Simulation summary

We ran r²SCAN on tetragonal BeCdS₂ in P4̄m2 and found that its cell volume per atom is 19.3 Å³ per atom.
We ran r²SCAN+U+rVV10 on orthorhombic C₄H₆MnO₆ in P2₁2₁2₁ and found that its electron DOS effective mass is 12 m_0, its CB effective density of states at 300 K is 1e+21 cm⁻³, its spacing of the two lowest conduction bands in the spin channel of the CBM is 0.00 eV, its valence-band hole effective mass is 20 m_0, its hole DOS effective mass is 19 m_0 and its Nv at 300 K is 2.1e+21 cm⁻³.
We ran r²SCAN on orthorhombic Au₁₁Sc₃ in Immm and found that its interband contribution to ε2 at 0.5 eV is 102, its interband contribution to ε2 at 0.75 eV is 67, its interband contribution to ε2 at 1 eV is 37, its interband contribution to ε2 at 1.25 eV is 24, its interband contribution to ε2 at 1.5 eV is 17 and its interband contribution to ε2 at 2 eV is 12.
When tetragonal NbGaO₄ in I4̄ is calculated with r²SCAN+rVV10, the cell volume per atom is 23.4 Å³ per atom. In the lab, NbGaO4 (C2) shows a volume of 12.59 Å³/atom (diffraction).